{"formula": "rocksalt strontium sulfide", "measured": "refractive index 2.11 (at 590 nm)", "xc": "BLYP", "remark": "of the electrons alone, at long wavelengths", "refr. index": 2.11, "double refraction": 0.000}
{"formula": "cubic BaF2", "sg": "Fm-3m", "measured": "C44 25.68 GPa (single crystal, 298 K)", "xc": "rVV10", "C33 [GPa]": 93.1, "C44 [GPa]": 25.1, "C66 [GPa]": 25.1}
{"formula": "Rh2Si", "sg": "Pnma", "xc": "r2SCAN+D4", "magnetization M [μ_B/atom]": 0.00}
{"formula": "orthorhombic chromium arsenide", "xc": "PBE0", "C33 [GPa]": 153, "C44 [GPa]": 104, "C66 [GPa]": 54.8}
{"formula": "Ca2N (dicalcium nitride)", "sg": "R-3m", "xc": "r²SCAN", "enthalpy of formation [eV per atom]": -0.90}
{"formula": "CdCl2-type cobalt(II) chloride", "sg": "R-3m", "xc": "r2SCAN, with HSE06's ε∞", "εs": 5.2}
{"formula": "hcp zinc", "measured": "longitudinal speed of sound 4.17 km/s (plate (bulk) velocity), transverse speed of sound 2410 m/s (from measured elastic properties), Debye temperature 240 K (average value)", "xc": "LAK", "longitudinal velocity of sound [km s⁻¹]": 4.36, "shear wave velocity [km s⁻¹]": 2.49, "Debye temperature [K]": 325}
{"formula": "GdScO3 (gadolinium scandate)", "sg": "Pnma", "measured": "static permittivity 23.8 (capacitance at room temperature)", "xc": "HSE06", "εs": 25.4}
{"formula": "kagome metal CsTi3Bi5", "xc": "LAK", "enthalpy of formation [eV per atom]": -0.28}
{"formula": "Mo2N", "sg": "I41/amd", "measured": "formation enthalpy -81.9 kJ/mol, or -0.283 eV per atom (at 298 K, by combustion calorimetry)", "xc": "PBE0", "enthalpy of formation [eV per atom]": -0.23}
{"formula": "cubic perovskite TlMnCl3", "sg": "Pm-3m", "xc": "r2SCAN+U+rVV10", "aggregate shear modulus [GPa]": 20.4, "isotropic Young's modulus [GPa]": 52.7, "ν (polycrystalline)": 0.288, "C11 [GPa]": 74.3, "C12 [GPa]": 25.0, "C13 [GPa]": 25.0}
{"formula": "MAX-phase Ti2GeC", "measured": "a = 3.078, c = 12.934 Å (298 K)", "xc": "BEEF-vdW", "a-axis lattice constant [Å]": 3.091, "cell parameter along the c axis [Å]": 12.999}